Calculated properties

DFT-PBEsol gives NdOBr (neodymium oxide bromide) in P4/nmm a magnetization M of 1.00 μ_B/atom.

DFT-HSE06 predicts that InZnEu in Imm2 has a magnetization M of 2.40 μ_B/atom. Experiment gives InZnEu (alloy, Imma) a saturation moment per atom of 2.333 μB (in a saturating field, 5 K, magnetisation).